{"compound": "Li2BaSn", "space_group": "P63mc", "method": "r2SCAN", "density [g/cc]": 3.64, "ΔE vs. competing phases [meV/atom]": 51, "cohesive energy (E_coh) [eV per atom]": 2.63, "density of states at the Fermi level [per eV per atom]": 0.02}
{"compound": "GePN3", "space_group": "Cc", "method": "r2SCAN", "volume [Å3/atom]": 12.0}
{"compound": "Tl2Hg3Te2Se2", "space_group": "C2/c", "method": "r2SCAN", "enthalpy of formation [eV per atom]": -0.30}
{"compound": "Li2VF6", "space_group": "P42/mnm", "method": "r2SCAN+U", "enthalpy of formation [eV per atom]": -3.15}
{"compound": "Ag3Sb", "space_group": "Pm-3m", "method": "r2SCAN", "enthalpy of formation [eV per atom]": 0.05, "observed": "Ag3Sb (Pmm2): formation enthalpy = -0.5199 kJ/mol (powder, EMF)"}
{"compound": "alpha-NaMnO2", "method": "PBE", "volume [Å3/atom]": 11.2, "observed": "volume = 10.70 Å³/atom (diffraction)"}
{"compound": "BaAgO2Br", "space_group": "Fmmm", "method": "r2SCAN+rVV10", "enthalpy of formation [eV per atom]": -1.51}
{"compound": "Ni4ZnGaP2", "space_group": "Pm", "system": "ISPIN = 1", "method": "r2SCAN", "density [g/cc]": 7.30, "cohesive energy (E_coh) [eV per atom]": 4.13, "density of states at the Fermi level [per eV per atom]": 0.29}
{"compound": "Co2SbTe", "space_group": "P-6m2", "method": "r2SCAN", "volume [Å3/atom]": 18.3}
{"compound": "Tl2HgGeSe4", "space_group": "I-42m", "method": "DD-RSH-CAM with spin-orbit coupling", "theoretical smallest vertical gap relative to the band gap E_g, both from DD-RSH-CAM [eV]": 0.00}
{"compound": "K2PtF6", "space_group": "P-3m1", "method": "HSE06", "net magnetization [Bohr magnetons per atom]": 0.00}
{"compound": "ThMnCo4", "space_group": "P63/mmc", "method": "r2SCAN", "net magnetization [Bohr magnetons per atom]": 1.50}
{"compound": "MnBr2", "space_group": "Ibam", "method": "r2SCAN+U+rVV10", "enthalpy of formation [eV per atom]": -1.15, "observed": "MnBr2 (P-3m1): formation enthalpy = -92.6 kcal/mol"}
{"compound": "NiAs-type MnSe", "method": "PBE", "density [g/cc]": 5.80, "ΔE vs. competing phases [meV/atom]": 12, "cohesive energy (E_coh) [eV per atom]": 3.69, "observed": "MnSe (Fm-3m): cohesive energy = 680 kJ/mol (heats of formation); MnSe (cubic, Fm-3m): density = 5.35 g/cm³"}
{"compound": "La2(CN2)3", "space_group": "R-3c", "method": "r2SCAN+rVV10", "enthalpy of formation [eV per atom]": -0.88, "observed": "La2(CN2)3 (phase not stated): formation enthalpy = -229 kcal/mol (298 K)"}
{"compound": "Na3AgCu2O6", "space_group": "C2/m", "method": "r2SCAN+rVV10", "enthalpy of formation [eV per atom]": -1.06}
{"compound": "EuB2OF6", "space_group": "P1", "method": "r2SCAN+rVV10", "enthalpy of formation [eV per atom]": -3.37}
{"compound": "K2CoMnF6", "space_group": "P4/mmm", "method": "r2SCAN+U fit to orders, Monte Carlo", "Néel temperature T_N from a fit to the energies of magnetic orderings [K]": 117}
{"compound": "MnVCl6", "space_group": "Fdd2", "method": "PBE", "volume [Å3/atom]": 25.8}
{"compound": "Mn3(BO3)4", "space_group": "R32", "method": "PBE", "enthalpy of formation [eV per atom]": -1.95}
{"compound": "Co2Ga", "space_group": "P63/mmc", "method": "PBE", "enthalpy of formation [eV per atom]": -0.04}
{"compound": "Cs3CuRhO5", "space_group": "C2/m", "method": "PBEsol", "theoretical smallest direct gap [eV]": 0.53}
{"compound": "LuScO3", "space_group": "Cmcm", "method": "HSE06", "enthalpy of formation [eV per atom]": -3.62}
{"compound": "alpha-NaAlO2", "space_group": "R-3m", "method": "r2SCAN", "density [g/cc]": 3.63, "ΔE vs. competing phases [meV/atom]": 28, "cohesive energy (E_coh) [eV per atom]": 5.37, "observed": "density = 3.61 g/cm³ (α-NaFeO2 type, high-pressure form, synthesised at 110 kbar and 900 C)"}